RuPdZn2 [Fm-3m] | r2SCAN | formation energy: -0.22 eV/atom
stannite Ag2ZnSiS4 | r2SCAN+D3(BJ)-ATM+SOC | formation energy: -0.63 eV/atom
FeCo5 [P-62m] | PBEsol | formation energy: 0.03 eV/atom
Sn2GeSiO8 [No. 12] | PBEsol | formation energy: -1.95 eV/atom
HfTiAg4Al2 [No. 187] | r2SCAN+SOC | formation energy: -0.02 eV/atom
Cs2Mg2CuAgSe4 [No. 12] | PBEsol | formation energy: -0.93 eV/atom
In2Te2BrI [No. 8] | RPA@r2SCAN | formation energy: -0.63 eV/atom
MgCd2Zn5S8 [No. 156] | r2SCAN | formation energy: -1.01 eV/atom
LaScAsTe [No. 160] | PBEsol | formation energy: -1.46 eV/atom
Li2InAlS4 [No. 121] | mBEEF (remark: doubtful: it includes the strain energy of another functional's geometry) | formation energy: -1.30 eV/atom
TiTaGe [No. 139] | r2SCAN | formation energy: -0.52 eV/atom
YSc6GaN8 [No. 65] | HSE06 | formation energy: -1.76 eV/atom
HfNbTi2C4 [No. 25] | PET-OMAD-S (machine-learned potential) | formation energy: -0.88 eV/atom
Mg2Zn3Se4Te [No. 160] | r2SCAN+D3(BJ) | formation energy: -0.95 eV/atom
In4Te3 [R-3m] | HSE06 | formation energy: -0.30 eV/atom [lab value: In4Te3 (Pnnm): formation enthalpy -235.5 kJ/mol, or -0.3487 eV/atom (powder, 298.15 K, bomb calorimetry of the reaction with Te to InTe)]
Cs2Ca2Br5Cl [No. 38] | PBEsol+D3(BJ) | formation energy: -2.58 eV/atom
TiNb [No. 221] | RPA@r2SCAN | formation energy: 0.11 eV/atom
Sc6WO12 [R-3] | vdW-DF2 | formation energy: -3.66 eV/atom [lab value: formation enthalpy -3.5878 eV/atom]
TiPtSi [No. 62] | r2SCAN | formation energy: -1.08 eV/atom
Sn2CGe [P63mc] | PET-MAD-S 1.6 (machine-learned potential) | formation energy: 0.63 eV/atom
Au2HgSiTe4 [No. 121] | PBEsol | formation energy: -0.02 eV/atom
O1-nickel dioxide | r2SCAN+D3(BJ) | formation energy: -0.89 eV/atom
ZnCd3Te4 [No. 160] | optPBE-vdW | formation energy: -0.43 eV/atom
K3YLu2Te6 [No. 12] | HSE06 | formation energy: -1.58 eV/atom
TiZrSeTe3 [P3m1] | r2SCAN (remark: doubtful: it includes the strain energy of another functional's geometry) | formation energy: -0.95 eV/atom
Hf2Ta2CN3 [No. 99] | PET-OMat-S (machine-learned potential) | formation energy: -1.30 eV/atom
TlSe3Cl [R3m] | PBEsol | formation energy: -0.06 eV/atom
RbLiCdO2 [P3m1] | r2SCAN+D4 (remark: doubtful: it includes the strain energy of another functional's geometry) | formation energy: -1.47 eV/atom
MgPd2Cu [No. 225] | PET-OMat-S (machine-learned potential) | formation energy: -0.48 eV/atom
CsZnInBr4Cl2 [No. 5] | PBEsol | formation energy: -1.27 eV/atom
Mg2Si (magnesium silicide) [No. 225] | vdW-DF2 | formation energy: -0.19 eV/atom [lab value: formation enthalpy -63.59 kJ/mol (cubic)]
Ca2La2Ir3RuSn4 [Fmm2] | PBEsol | formation energy: -0.57 eV/atom